ZrMoIr6 (P4/mmm, tetragonal) by PET-MAD-S 1.6 (machine-learned potential) -> Voigt–Reuss–Hill shear modulus 191.2 GPa, aggregate Young's modulus Y (VRH) 459.5 GPa, elastic stiffness coefficient c11 513.6 GPa, elastic stiffness coefficient c12 91.13 GPa, elastic stiffness coefficient c13 157.7 GPa, elastic stiffness coefficient c33 468.7 GPa
Cs2TlCl5 (I4mm) by r2SCAN+D4 -> cell volume per atom 36.4 Å³/atom [measured: Cs2TlCl5 (Pnma): volume = 32.49 Å³/atom (diffraction)]